At the BEEF-vdW level, CdPb5S6 (010) (space group C2/m) (6.2 Å film) shows a calculated band-gap energy of 0.00 eV. At the HSE06 level, Mg4SeTe3 (space group Amm2) shows a calculated band-gap energy of 2.75 eV. As measured, Sb2SSe2 (alloy, Pnma) has a band gap of 1.25 eV (nanostructure, optical absorption). At the rVV10 level, a sheet of Sb2SSe2 (space group R3m) (3 layers) (remark: doubtful: the gap is so narrow that the bands may be crossed or inverted) shows a calculated band-gap energy of 0.05 eV. According to r2SCAN, Ni3Pd (110) (space group P4/mmm) (7.3 Å film) has a calculated band-gap energy of 0.00 eV. In experiments on bulk PbSnS3 (orthorhombic, Pnma), the band gap is 1.05 eV. According to HISS, the (010) surface of PbSnS3 (space group Pnma) (7.8 Å film) has a calculated band-gap energy of 3.40 eV. According to HSE12s, Zn8S3O2SeTe2 (space group Pmm2) has a calculated band-gap energy of 0.00 eV. According to PBEsol, FeZr2Si2 (100) (space group P4/mbm) (6.1 Å film) has a calculated band-gap energy of 0.00 eV. According to HISS, the (100) surface of BaBiS2F (space group P4/nmm) (10.3 Å film) has a calculated band-gap energy of 0.35 eV. At the PBEsol+DMFT level, CuCo4 (10-11) (space group R-3m) (4.2 Å film) shows a calculated band-gap energy of 0.00 eV. Experiment gives bulk Al2Ru (Fddd) a band gap of 0.3 eV (polycrystal, 95% dense, Arrhenius fit of resistivity above 500 K). According to HSE06, Al2Ru (001) (space group I4/mmm) (16.8 Å film) has a calculated band-gap energy of 0.00 eV. At the mBEEF level, In2CoSc3 (space group P4/mmm) shows a calculated band-gap energy of 0.00 eV. According to HSE06, a (010) film of AgPd5 (about 12 Å thick, with Pt for the outermost Pd) has a calculated band-gap energy of 0.00 eV. At the HSE12 level, Al4InAs2Sb3 (010) (space group Cm) (4.3 Å film) shows a calculated band-gap energy of 2.41 eV. At the HSE06 level, CrTi4N4 (space group I4/m) shows a calculated band-gap energy of 0.00 eV. At the PBEsol+DMFT level, the (0001) surface of Pt7Pd2 (space group P-31m) (6.8 Å film) shows a calculated band-gap energy of 0.00 eV. At the N12-SX level, K3Cl2I (11-20) (space group P-3m1) (11.4 Å film) shows a calculated band-gap energy of 4.39 eV. At the PBEsol level, a (100) film of Ba3Al2Sn2 (about 11 Å thick, with Cd for the outermost Al) shows a calculated band-gap energy of 0.00 eV. At the WC level, RuFe5Ti3Si2Ge (space group Cm) shows a calculated band-gap energy of 0.19 eV. At the HSE06 level, Zn3S2Se (10-10) (space group P31m) (5.8 Å film) shows a calculated band-gap energy of 3.66 eV. At the AK13 level, Se2PtS6 (space group C2/m) shows a calculated band-gap energy of 0.98 eV. At the HSE12s level, Sn2Ni3Au2 (space group R-3m) shows a calculated band-gap energy of 0.00 eV. According to sX-LDA, a (10-10) film of SnAg6Sr2 (about 10 Å thick (on the ordered crystal's own axes), with Au for the outermost Ag) has a calculated band-gap energy of 0.00 eV. According to r2SCAN, Cd2Mg2S3Se (010) (space group Cm) (6.2 Å film) has a calculated band-gap energy of 2.85 eV. According to HSE06, the (010) surface of Ga2SSeTe (space group Cm) (3.9 Å film) has a calculated band-gap energy of 2.96 eV. According to HSE06, the (110) surface of Ru3CoNiAl5 (space group P4mm) (8.3 Å film) has a calculated band-gap energy of 0.00 eV. According to HSE12s, Nb2Si (101) (space group I4/mcm) (9.8 Å film) has a calculated band-gap energy of 0.00 eV. At the HSE06 level, Ga4CuRh3 (100) (space group I4/mmm) (4.0 Å film) shows a calculated band-gap energy of 0.00 eV. At the HSEsol+SOC level, TaNbPd (space group P4/nmm) shows a calculated band-gap energy of 0.00 eV. According to HSE06, LiKS (11-20) (space group P63/mmc) (10.4 Å film) has a calculated band-gap energy of 3.29 eV. At the WC level, ordered CuI0.25Cl0.75 (space group P-43m) shows a calculated band-gap energy of 0.52 eV. At the r2SCAN+rVV10 level, the (100) surface of Y3Ni2Si2 (space group Immm) (10.0 Å film) shows a calculated band-gap energy of 0.00 eV. At the HSEsol level, Sr4O3F2 (010) (space group C2/m) (3.6 Å film) shows a calculated band-gap energy of 3.16 eV.